{"compound": "LiRh2Sb", "space_group": "Fm-3m", "system": "(221) surface", "method": "r2SCAN", "WF [eV]": 3.98}
{"compound": "chalcopyrite copper aluminum selenide", "space_group": "I-42d", "method": "r2SCAN", "atomic volume [Å3/atom]": 21.6, "expt.": "volume 21.54 Å³/atom (diffraction)"}
{"compound": "Co3 Mn5", "space_group": "Cmmm", "method": "r2SCAN+rVV10", "modulus of rigidity (G) [GPa]": 104, "Young's modulus (Y) [GPa]": 253}
{"compound": "PdSe2", "space_group": "C2/c", "system": "interstitial Cu", "method": "a hydrogen-like model (on r2SCAN's band mass)", "remark": "a hydrogen-like estimate", "defect donor level below the conduction band edge [eV]": 0.01, "depth of the defect's deepest level from the nearer band edge [eV]": 0.01}
{"compound": "Er3CuAl3Si2", "space_group": "P-62m", "system": "(21-30) surface", "method": "LDA", "surface formation energy [J/m^2]": 1.56}
{"compound": "Au3 Ca2 Ga5", "space_group": "Ibam", "method": "r2SCAN", "modulus of rigidity (G) [GPa]": 24, "Young's modulus (Y) [GPa]": 66}
{"compound": "LaY17Bi6O36", "space_group": "P1", "system": "(1-10) surface", "method": "r2SCAN", "surface formation energy [J/m^2]": 0.93}
{"compound": "Fe3 Ir1 (110)", "space_group": "Fm-3m", "method": "r2SCAN", "r²SCAN adsorption energy of O [eV]": -0.96, "r²SCAN adsorption energy of N [eV]": -0.76, "r2SCAN adsorption energy of N relative to that of O [eV]": 0.199}
{"compound": "Ce1 Pt1 Si2", "space_group": "Cmcm", "method": "r2SCAN", "largest local moment [Bohr magnetons]": 0.87, "spontaneous magnetization [T]": 0.00, "unsigned degree of spin polarisation at E_F [%]": 0.00, "magnetic energy difference ΔE = E_other − E_FM (lowest-energy other order) [meV per magnetic atom]": -7, "expt.": "ordered moment 0.45 μB (CeNiGe2-type orthorhombic, powder, for Ce, 0.3 K, neutron diffraction)"}
{"compound": "Hf3 Ni5 (110)", "space_group": "Cmcm", "system": "no spin", "method": "r2SCAN", "surface formation energy [J/m^2]": 2.12}
{"compound": "BaZnO2 (barium zinc oxide)", "space_group": "P3_121", "method": "r2SCAN+rVV10", "computed energy band gap [eV]": 2.82}
{"compound": "Li2MgPb", "space_group": "Fm-3m", "method": "PBEsol", "bulk modulus [GPa]": 33}